Calculated properties

formula	symmetry	case	method	remark	highest-frequency Γ mode without LO–TO splitting [cm⁻¹]	expt.
CaTiO₃ (calcium titanate)	#99	-	PET-MAD-S 1.6 (machine-learned potential)	doubtful: it relaxed to a cell whose proportions differ from the given one's by over 8%; without LO-TO splitting	654	-
Ni₂W₂CS	#31	-	SevenNet-0 (machine-learned potential)	without LO-TO splitting	570	-
HfCrN2	P-6m2	-	PET-OMat-S (machine-learned potential)	without LO-TO splitting	606	-
L10 iron palladium	#123	-	EAM (force field)	without LO-TO splitting	243	-
Mo6AgPt	Pm-3	-	EAM (force field)	without LO-TO splitting	332	-
ZnPt₃Mg₂	#166	-	GGA-PBE	without LO-TO splitting	298	-
ordered CoGe₀.₂₅Si₀.₇₅	#6	-	PET-OMat-S (machine-learned potential)	without LO-TO splitting	402	-
KNbCl₆ (potassium hexachloroniobate(V))	#216	+1.6% biaxial strain parallel to (001)	PBE+D3(BJ)	without LO-TO splitting	361	-
Sn₂GeC	#24	-	PET-OMat-S (machine-learned potential)	without LO-TO splitting	505	-
α-alumina	-	at 15 gigapascals	GGA-PBE	without LO-TO splitting	782	Al2O3 (corundum, R-3c) at ambient pressure: highest zone-centre phonon 751 cm⁻¹ (ceramic, Raman backscattering)
AlGa₂As₃	#44	+2% biaxial (001) strain at constant perpendicular cell length	GGA-PBEsol	without LO-TO splitting	338	-
ordered In₀.₅Ga₀.₅P	#156	+1.6% biaxial strain parallel to (0001)	PET-OMat-S (machine-learned potential)	without LO-TO splitting	334	unstrained In0.5Ga0.5P (alloy, F-43m): highest zone-centre phonon 372 cm⁻¹ (infrared transmission)
ZrSe2	P-3m1	-	GFN1-xTB (tight binding)	doubtful: it relaxed to a cell whose proportions differ from the given one's by over 8%; without LO-TO splitting	190	-
AsSbSTe₂	-	2D form	DFT-LDA	without LO-TO splitting	253	-
SnPbPAs	#160	at the lattice parameters of PbSnPSb	PBE+D3(BJ)	without LO-TO splitting	344	-
Zn3In2Si3N8	Pm	-	PET-OMAD-S (machine-learned potential)	without LO-TO splitting	902	-
Li₂AuAsS₄	#111	-	WC	without LO-TO splitting	393	-
NiAl₂	#164	-	GGA-PBEsol	without LO-TO splitting	361	-
beta-lithium aluminide	#227	-	revPBE	without LO-TO splitting	382	-
Cu₂O (cuprous oxide)	#224	+3% [111] uniaxial strain, lateral dimensions fixed	PET-OMat-S (machine-learned potential)	without LO-TO splitting	601	unstrained Cu2O (Pn-3m): highest zone-centre phonon 79 meV (Γ4- (Γ15-) mode)
BiScO₃ (bismuth scandate)	#161	at the lattice parameters of BiFeO₃	GGA-PBE	without LO-TO splitting	701	-
ordered InP₀.₅As₀.₅	#160	-	MACE-MPA-0 (machine-learned potential)	without LO-TO splitting	290	-
CaSO₄ (calcium sulfate)	#216	+1% uniaxial deformation along [111]	r²SCAN	without LO-TO splitting	1125	unstrained CaSO4 (Cmcm): highest zone-centre phonon 1160 cm⁻¹ (Raman)
TaW2	Fmmm	-	GGA-PBE	without LO-TO splitting	188	-